Calculated properties

compound	space group	case	functional	remark	result	experimental value
Sr2TiSiO6	Fm-3m	-	evGW0 from r2SCAN	-	least direct gap by evGW0 4.99 eV	-
nickeline (NiAs)	-	(10-10) surface plane, spin-paired calculation	DFT-PBE	-	work function 4.8 eV	-
NV⁻ center in 3C-SiC with C at a back site	-	-	VASP (PBE)	-	zero-field splitting D 2031 MHz; rhombic splitting E 398 MHz	-
cubic La3In	Fm-3m	(331) surface plane	DFT-PBE	perhaps lowered by a distortion	surface energy 0.7 J/m²	-
isolated Si center in polar HfO2:Si for Δμ(O) = −2 eV	-	-	VASP (PBEsol, Makov-Payne)	-	depth of the first electron 0.409 eV; optical depth of the first electron 2.01 eV; correlation energy U -0.104 eV; binding energy 0.000 eV	-
orthorhombic ScNiAl2	Cmcm	(010) surface plane	PET-MAD	-	transition-state energy for splitting NH3 by a learned potential, which relaxed the structures -0.37 eV; adsorption energy of whole NH3 by a learned potential, which relaxed the structures -1.15 eV; energy of NH3's fragments side by side by a learned potential, which relaxed the structures -1.82 eV	-
monoclinic YWO4Cl	C2/m	-	DFT-r2SCAN	-	volume 17 Å³ per atom	-
cubic SrZrO3	-	-	r2SCAN+rVV10	-	volume 14 Å³ per atom	SrZrO3 (Pnma): volume = 13.79 Å³/atom (diffraction)
UO2Cl2	Pnma	-	DFT-r2SCAN	-	net magnetic moment 0.0 μB per atom	-
tetragonal Pt8In2P	P4/mmm	(001) surface plane	RPBE	-	adsorption energy of COOH by RPBE -0.40 eV; adsorption energy of COOH less that of HCOO by RPBE 0.13 eV; adsorption energy of HCOO by RPBE -0.54 eV	-
orthorhombic ZrNbGe	Pnma	(001) surface plane	DFT-r2SCAN	-	work function 3.9 eV	-
tetragonal ZnCl2	P42/nmc	-	rev-vdW-DF2	-	formation energy -1.3 eV per atom	ZnCl2 (phase not stated): formation enthalpy = -415.7 kJ/mol (298 K)
orthorhombic Hf5Pt4Sb	Pmmn	(001) surface plane	r2SCAN+rVV10	-	work function 4.4 eV	-
triclinic NaSbAsF7	P1	-	DFT-r2SCAN	-	hole self-trapping energy 1.75 eV; depth of the self-trapped hole's level 4.07 eV	-
monoclinic Rb4CdO3	C2/m	-	DFT-r2SCAN	-	net magnetic moment 0.0 μB per atom	-
unstrained W–4Os	-	-	PBE in a virtual crystal	-	shear modulus 155 GPa; tetragonal shear modulus C′ 162 GPa; Peierls stress 1.47 GPa	-